[r²SCAN+rVV10] Cs2GeAs2 [No. 72], neutral antisite germanium on the arsenic sublattice, calculated in a cell of 30 atoms: computed widest gap in the density of states around E_F = 0.548 eV, computed ε(lowest unoccupied) − ε(highest occupied) = 0.548 eV
[N12] InGaAl2N4 [No. 156]: computed widest gap in the density of states around E_F = 1.089 eV, computed ε(lowest unoccupied) − ε(highest occupied) = 1.089 eV
[PBEsol+D3] In2Al2P3As [No. 8]: computed widest gap in the density of states around E_F = 1.089 eV, computed ε(lowest unoccupied) − ε(highest occupied) = 1.089 eV
[LC-ωPBE] NiNbO4 [I41md], neutral Nb vacancy, 36-atom cell: computed widest gap in the density of states around E_F = 6.271 eV, computed ε(lowest unoccupied) − ε(highest occupied) = 6.271 eV, net spin magnetic moment per cell = 7 μ_B, largest on-site spin moment = 1.001 μ_B
[HSE12] Ba3VO5 [I4/mcm], Sr substituting for Ba (10-fold site), 1 in 12 (remark: doubtful): computed widest gap in the density of states around E_F = 3.081 eV
[optB88-vdW] Li4BaAs2 [No. 166], silicon replacing arsenic, site fraction 1/14 (remark: doubtful: the moment doesn't fit the electron count, so bands are partly filled on this k-mesh): computed widest gap in the density of states around E_F = 0.481 eV, computed ε(lowest unoccupied) − ε(highest occupied) = 0.000 eV
[WC] CaPdO3 [No. 63]: computed widest gap in the density of states around E_F = 0.600 eV, computed ε(lowest unoccupied) − ε(highest occupied) = 0.600 eV
[r²SCAN+D4] NaAgF2 [No. 166], magnesium replacing sodium, site fraction 1/7: computed widest gap in the density of states around E_F = 2.077 eV, computed ε(lowest unoccupied) − ε(highest occupied) = 0.000 eV
[vdW-DF2] chalcopyrite AgAlS2, sodium replacing aluminum, 10% Na substitution: computed widest gap in the density of states around E_F = 1.636 eV, computed ε(lowest unoccupied) − ε(highest occupied) = 0.000 eV; vs observed: AgAlS2 (I-42d): band gap 3.19 eV (the energy of the direct band-edge exciton, at 300 K, by thermoreflectance spectroscopy, on a single crystal)
[HISS] YScO4 [No. 8]: computed widest gap in the density of states around E_F = 6.266 eV, computed ε(lowest unoccupied) − ε(highest occupied) = 6.266 eV
[r2SCAN] cubic SrTiO3, silicon replacing oxygen, site fraction 1/24 (remark: doubtful: the moment doesn't fit the electron count, so bands are partly filled on this k-mesh): computed widest gap in the density of states around E_F = 0.830 eV, computed ε(lowest unoccupied) − ε(highest occupied) = 0.000 eV; vs observed: undoped SrTiO3 (Pm-3m): band gap 3.2 eV (powder, photoelectrochemical photocurrent spectrum)
[PBEsol+D3] ordered InSe0.75S0.25, free-standing 2D crystal: computed widest gap in the density of states around E_F = 1.587 eV, computed ε(lowest unoccupied) − ε(highest occupied) = 1.587 eV
[HSE06] MgSnGe2O7 [No. 5], sulfur replacing oxygen (site 3 of 4), 14.3% S substitution: computed widest gap in the density of states around E_F = 3.651 eV, computed ε(lowest unoccupied) − ε(highest occupied) = 3.651 eV
[r²SCAN+D3(BJ)-ATM] mcbirneyite (Cu3V2O8): computed widest gap in the density of states around E_F = 0.724 eV, computed ε(lowest unoccupied) − ε(highest occupied) = 0.724 eV; vs observed: band gap 2.18 eV (powder, diffuse reflectance)
[HSE06] Ag2AlBS4 [I-4], Zn substituting for B, 1 in 5: computed widest gap in the density of states around E_F = 3.173 eV, computed ε(lowest unoccupied) − ε(highest occupied) = 0.000 eV
[HSE06] Ti3GeO8 [No. 115], niobium replacing titanium (site 1 of 2), site fraction 1/12 (remark: doubtful: the k-mesh, or the interpolation on it, may be too coarse): computed widest gap in the density of states around E_F = 3.434 eV, net spin magnetic moment per cell = 0.000 μ_B, largest on-site spin moment = 0.000 μ_B
[SCAN] ordered PbS0.625Se0.375 [No. 2], neutral hydrogen interstitial defect, calculated in a cell of 32 atoms: computed widest gap in the density of states around E_F = 0.469 eV, computed ε(lowest unoccupied) − ε(highest occupied) = 0.000 eV
[PBEsol] NiTaO4 [No. 109]: computed widest gap in the density of states around E_F = 0.368 eV, computed ε(lowest unoccupied) − ε(highest occupied) = 0.368 eV
[HSE06] KLiCd3O4 [No. 8], mercury replacing cadmium (site 2 of 3), 6.67% Hg substitution: computed widest gap in the density of states around E_F = 1.976 eV, computed ε(lowest unoccupied) − ε(highest occupied) = 1.976 eV
[DD-r²SCANH] Sr3NBi [No. 194], phosphorus replacing nitrogen, site fraction 1/6: computed widest gap in the density of states around E_F = 0.998 eV, computed ε(lowest unoccupied) − ε(highest occupied) = 0.998 eV; vs observed: undoped Sr3NBi (Pm-3m): band gap 0.89 eV (powder, diffuse reflectance)
[DD-r²SCANH] SiTeI [C2/m]: computed widest gap in the density of states around E_F = 2.233 eV, computed ε(lowest unoccupied) − ε(highest occupied) = 2.233 eV
[r²SCAN+SOC] InGaZnO4 [No. 160], hafnium replacing zinc, site fraction 1/4: computed widest gap in the density of states around E_F = 1.795 eV, computed ε(lowest unoccupied) − ε(highest occupied) = 0.000 eV; vs observed: undoped InGaZnO4 (R-3m): band gap 3.5 eV (single crystal)
[r²SCAN+D3(BJ)] Ga2S2Te [I41md], Cl substituting for Te, 1 in 6: computed widest gap in the density of states around E_F = 1.258 eV, computed ε(lowest unoccupied) − ε(highest occupied) = 0.170 eV
[HSE06] Ga4NP2As [Pm], neutral P vacancy (site 1 of 2), 32-atom cell: computed widest gap in the density of states around E_F = 0.399 eV, computed ε(lowest unoccupied) − ε(highest occupied) = 0.000 eV